Compound; Symmetry; lab value; Theory; Remark; Result
Ni20Al3B6; Fm-3m; -; r²SCAN; -; "first-neighbor distance r(Ni–B) 2.06 angstrom; first-neighbor distance r(Ni–Al) 2.38 angstrom"
La3Cu4P4O2; I4/mmm; -; r²SCAN; -; incompressibility 96 GPa
TlZnInBr4; P21/m; -; r2SCAN+rVV10; -; "DOS effective mass m_d* of the conduction band 0.86 m_0; N_c at room temperature 2e+19 cm⁻³; energy difference between the first and second conduction bands 0.17 eV; effective mass of holes 1.2 m_0; m_dh* 2.0 m_0; N_V (300 K) 7.2e+19 cm⁻³"
LiAcCrH6; P-6m2; -; r²SCAN; -; E_form -0.41 eV atom⁻¹
C3H6BiN9O; P21/c; -; r2SCAN+rVV10; -; "first-neighbor distance r(C–H) 1.09 angstrom; nearest-neighbour spacing d(N–N) 1.14 angstrom; first-neighbor distance r(C–O) 1.23 angstrom; first-neighbor distance r(Bi–N) 2.41 angstrom"
Cu2Ag2Au3Zn4; P-3m1; -; r²SCAN; elastically unstable; D_calc 11.5 g/cm^3
ScMgGaAl; Pmmm; -; r²SCAN; -; "Drude plasma frequency 5.15 eV; root mean square (RMS) electron velocity on the Fermi surface 8.14 ×10⁵ m/s; ρ_0 × λ 15.8 ×10⁻¹⁶ Ω m²; smallest intraband plasma frequency 5.11 eV; ω_p,max 5.20 eV; ρλ product along the best axis 15.2 ×10⁻¹⁶ Ω m²"
Nb8Ge; Fmmm; -; r²SCAN; -; worst-axis ρ_0λ 19.6 ×10⁻¹⁶ Ω m²
Ti2Ta2Co; I4/mmm; -; r²SCAN; -; worst-axis ρ_0λ 40.6 ×10⁻¹⁶ Ω m²
Mo2IrB2; Immm; Mo2IrB2 (Pnnm): volume 11.20 Å³/atom (diffraction); r²SCAN; -; average volume per atom 11.3 Å³ per atom
NdScSb; I4/mmm; -; r2SCAN+rVV10; 4f moments left out; "logarithmic derivative of the magnetic moment with respect to volume 0.82; incompressibility K 71.1 GPa"
Na2S4O6·2H2O; C2; -; r²SCAN; -; C46 0.6 GPa
TaMoCo6; P-6m2; -; r²SCAN; -; density of states at the Fermi energy 0.57 per eV per atom
SrCuSbSe3; P21/m; -; r2SCAN+rVV10; -; "average Bader charge of Sr 1.50 e; average Bader charge of Cu 0.30 e; average Bader charge of Sb 1.11 e; average Bader charge of Se -0.97 e"
Mn4Pt15Ga; P4/mmm; -; r2SCAN with spin–orbit coupling; -; "magnetic anisotropy constant K 0.18 MJ/m³; E_MCA 0.085 meV per magnetic atom; magnetic polarization J (spin only) 0.72 T"
LaSc5Ru4; P4/mmm; -; r²SCAN; -; "Drude plasma frequency 4.50 eV; root mean square (RMS) electron velocity on the Fermi surface 4.41 ×10⁵ m/s; ρ_0 × λ 12.1 ×10⁻¹⁶ Ω m²; smallest intraband plasma frequency 2.46 eV; ω_p,max 5.23 eV; ρλ product along the best axis 9.26 ×10⁻¹⁶ Ω m²"
C8H10K4O13; C2; -; r2SCAN+rVV10; -; "B/G 2.83; longitudinal wave speed c_L 4.52 km/s; transverse acoustic velocity 2.21 km/s; Debye-averaged speed of sound 2.49 km/s; T_D 335 K; minimum lattice thermal conductivity κ_min 1.0 W/m·K"
MnRuP; Amm2; -; r²SCAN; -; "average atomic basin volume of manganese from Bader analysis 9.5 Å³; average atomic basin volume of ruthenium from Bader analysis 14.9 Å³; average atomic basin volume of phosphorus from Bader analysis 13.8 Å³"
CrVO2Cl2; Pmm2; -; HSE; -; calculated direct band gap 3.18 eV
Zr3NiSi2; Pnma; -; r²SCAN; -; "interband imaginary permittivity ε″ at 3 eV 13; interband imaginary permittivity ε″ at 5 eV 9.7"
MgNiCu; Imma; -; r²SCAN; metallic, and in good metals electrons carry most of the heat; "carrier thermal conductivity at room temperature according to the Wiedemann–Franz law 95 W/m·K; B/G 2.21; longitudinal wave speed c_L 5.66 km/s; transverse acoustic velocity 3.01 km/s; Debye-averaged speed of sound 3.36 km/s; T_D 421 K; minimum lattice thermal conductivity κ_min 1.2 W/m·K"
ordered Ta0.5Nb0.5S2; P-6m2; -; HSE; -; "largest magnitude of the magnetisation integrated over one Nb-centred atomic sphere 0.53 μ_B; largest magnitude of the magnetisation integrated over one Ta-centred atomic sphere 0.37 μ_B"
ScPt2Ga; I4/mmm; -; r²SCAN; -; D(E_F) with spin-orbit interaction 0.13 per eV per atom
Pb2TeI2; P-3m1; -; r2SCAN+rVV10; -; "first-neighbor distance r(Pb–I) 3.24 angstrom; first-neighbor distance r(Pb–Te) 3.25 angstrom"
Cu2TiSe3; P21/m; -; r2SCAN+rVV10; -; "B/G 1.82; longitudinal wave speed c_L 3.24 km/s; transverse acoustic velocity 1.83 km/s; Debye-averaged speed of sound 2.03 km/s; T_D 222 K; minimum lattice thermal conductivity κ_min 0.52 W/m·K"
CaSc3Zr2N6; C2/m; -; r²SCAN; -; "calcium 3d density of states at the Fermi energy per eV per calcium atom 0.096; scandium 3d density of states at the Fermi energy per eV per scandium atom 0.21; zirconium 4d density of states at the Fermi energy per eV per zirconium atom 0.31; nitrogen 2p density of states at the Fermi energy per eV per nitrogen atom 0.046"
C10H8ClCuN2S; P-1; -; r2SCAN+rVV10; -; "first-neighbor distance r(H–C) 1.08 angstrom; first-neighbor distance r(N–C) 1.34 angstrom; first-neighbor distance r(C–S) 1.70 angstrom; first-neighbor distance r(N–Cu) 2.03 angstrom; first-neighbor distance r(Cu–Cl) 2.32 angstrom"
CsPtNpO6; Imma; -; r²SCAN; -; "first-neighbor distance r(Pt–O) 1.94 angstrom; first-neighbor distance r(Np–O) 2.00 angstrom; first-neighbor distance r(Cs–O) 3.17 angstrom"
Ca2YPt7P3; I-4m2; -; r²SCAN; -; incompressibility 155 GPa
TaVRhPt; Pmmm; -; r²SCAN; -; "C44 143 GPa; C55 185 GPa; C66 141 GPa"
BaNbF7; Pa-3; -; r2SCAN shifted to the HSE06 gap; -; "direct optical absorption onset E_onset at 10 μm⁻¹ 7.21 eV; α at 589 nm (direct transitions only) 0.00 per μm; ideal solar cell efficiency for a 0.5 μm thick absorber with direct absorption only 0.0 %"
CaY4Au5; P4/mmm; -; r²SCAN; -; "average atomic basin volume of calcium from Bader analysis 14.3 Å³; average atomic basin volume of yttrium from Bader analysis 15.5 Å³; average atomic basin volume of gold from Bader analysis 31.2 Å³"